Simulation summary

rev-vdW-DF2 run on W2MoZrS8 (space group P-6m2, #187) finished: V/N = 18.9 Å³ per atom
MACE-MPA-0 (machine-learned potential) run on SrPbHf2O6 (space group Pmm2, #25), +3% isotropic strain within the (001) plane finished: V/N = 15.0 Å³ per atom
GGA-PBE run on ordered Ta0.5Nb0.5C (space group P-3m1, #164) (remark: without LO-TO splitting) finished: highest phonon wavenumber at q = 0 (without LO–TO splitting) = 608 cm⁻¹
PBE+U run on PbZnSSe (space group P3m1, #156) finished: CBM effective mass = 0.38 m0
GFN1-xTB (tight binding) run on GaB5P6 (space group Cm, #8), -0.75% isotropic strain within the (001) plane finished: ΔE vs. the undeformed cell = 1.599 meV atom⁻¹, ⟨σ∥⟩ (tension positive) = -2.532 GPa
LDA run on Si5C7 (space group Amm2, #38), P = 1 GPa finished: V/N = 12.3 Å³ per atom
GGA-PBEsol run on Sn3GeO8 (space group Pmmm) finished: reciprocal of the direction-averaged inverse hole effective mass = 1.506 m0
PET-MAD-S 1.6+D3(BJ) (machine-learned potential) run on Y6GaAlN8 (space group C2/m) finished: V/N = 13.0 Å³ per atom
GGA-PBE run on NiAuSn8 (space group C222, #21), +1% isotropic strain within the (001) plane finished: density of states N(E) averaged over approximately EF ± 0.2 eV = 0.451 states/eV per atom, ⟨σ∥⟩ (tension positive) = 0.910 GPa
PET-OMat-S (machine-learned potential) run on Cs2Au2Br5Cl (space group Fmm2), -3% biaxial strain in the (001) plane finished: ΔE vs. the undeformed cell = 5.373 meV atom⁻¹, ⟨σ∥⟩ (tension positive) = -0.864 GPa
MACE-MPA-0 (machine-learned potential) run on RuNiSi4 (space group P4/mmm, #123) (remark: doubtful: it relaxed to a cell whose proportions differ from the given one's by over 8%; without LO-TO splitting) finished: highest phonon wavenumber at q = 0 (without LO–TO splitting) = 394 cm⁻¹
mBJ run on Sr2AlNbO6 (space group P4/mmm, #123), uniaxially strained by +1.5% along [100], zero transverse strain (remark: doubtful) finished: CBM effective mass = 0.52 m0
GGA-PBEsol run on spinel ZnIn2O4 (remark: doubtful) finished: reciprocal of the direction-averaged inverse hole effective mass = 1.651 m0
GGA-PBEsol run on rutile TiO2 (space group P42/mnm), +4.5% shear strain between [001] and [100] (remark: without LO-TO splitting) finished: highest phonon wavenumber at q = 0 (without LO–TO splitting) = 794 cm⁻¹; vs experiment: unstrained TiO2 (rutile, P42/mnm): highest zone-centre phonon 826 cm⁻¹ (Raman-active B2g mode)
GGA-PBE run on SrCaBi (space group I4/mmm, #139) finished: enthalpy of formation = -0.68 eV per atom
PET-OMat-S (machine-learned potential) run on ordered W0.5Mo0.5N (space group P63/mmc, #194), under uniaxial strain of +0.75% in the [0001] direction finished: V/N = 10.2 Å³ per atom
LDA run on Sr2TiMnO6 (space group P4/mmm, #123), 67% unlike-species pairs, P4/mmm ordering finished: V/N = 11.0 Å³ per atom
MACE-MPA-0 (machine-learned potential) run on V2Al5 (space group P4/mbm, #127), uniaxially strained by +1% along [100], zero transverse strain finished: ΔE vs. the undeformed cell = 1.130 meV atom⁻¹, uniaxial stress (+ tensile, − compressive) = 2.283 GPa
r²SCAN+D3(BJ) run on Ga2S2Te (space group I41md), +3.6% biaxial strain in the (001) plane finished: ΔE vs. the undeformed cell = 13.58 meV atom⁻¹, ⟨σ∥⟩ (tension positive) = 2.390 GPa
HSE06@PBE run on h-WO3 (space group P6/mmm, #191), uniaxially strained by +1% along [11-20], zero transverse strain finished: theoretical band-gap energy = 2.16 eV; vs experiment: WO3 (P6/mmm): band gap 2.81 eV (nanostructure, UV-vis diffuse reflectance)
r²SCAN run on ordered LiTa0.5Nb0.5O3 (space group R3, #146), P = 4 GPa (remark: doubtful) finished: CBM effective mass = 1.20 m0
HSE run on MnS (space group P63/mmc), at 20 GPa finished: magnetization M = 0.00 μB/atom
optB86b-vdW run on ordered Hf0.75Ti0.25B (space group Cmmm, #65), P = 9 GPa finished: theoretical band-gap energy = 0.00 eV
PET-OMat-S (machine-learned potential) run on Sr2MoTiO6 (space group P4/mmm, #123) (remark: without LO-TO splitting) finished: highest phonon wavenumber at q = 0 (without LO–TO splitting) = 665 cm⁻¹
GGA-PBEsol run on SrHfNi4Si4 (space group C2/m), -1.5% biaxial strain in the (010) plane finished: V/N = 14.2 Å³ per atom
GGA-PBE run on ordered CsSnCl1.5Br1.5 (space group P-4m2, #115) finished: enthalpy of formation = -1.39 eV per atom
GGA-PBE run on ordered Hf0.5Ti0.5S2 (space group Cmmm, #65), +4.5% biaxial strain parallel to (001), zero out-of-plane strain finished: avg. NN distance rNN = 2.473 Å, shortest Ti–neighbor distance in the first coordination shell = 2.432 Å, d_max from Ti to its first coordination shell = 2.680 Å
LDA run on Ba3Sn2As4 (space group P21/c), +1.2% uniaxial strain along [001] finished: CBM effective mass = 0.55 m0
GGA-PBEsol run on LiCo3O6 (space group C2/m, #12), -2% isotropic strain within the (001) plane finished: d_max from Li to its first coordination shell = 2.158 Å, lattice strain perpendicular to the (001) planes = 1.483 %
GFN1-xTB (tight binding) run on W2S3Se (space group Cm), -0.5% uniaxial strain along [010] finished: ΔE vs. the undeformed cell = 0.256 meV atom⁻¹, uniaxial stress (+ tensile, − compressive) = -0.973 GPa
GGA-PBEsol run on Au3Cl2Br (space group I4/mmm) finished: frequency of the lowest Γ-point optical mode (negative values denote imaginary frequencies) = 25.67 cm⁻¹
GGA-PBE run on ZrSi3O8 (space group P2/m, #10) finished: enthalpy of formation = -2.65 eV per atom